Computed values

crystal & system & method & remark & top zone-centre optical mode [cm^-1] & experiment \\
\hline
hexagonal CdS & -2.4% biaxial strain in the (0001) plane & PET-MAD-S 1.6+D3(BJ) (machine-learned potential) & without LO-TO splitting & 321 & CdS (F-43m): highest zone-centre phonon = 246 cm⁻¹ (film, 4.1 nm, 100 K, in situ resonant Raman) \\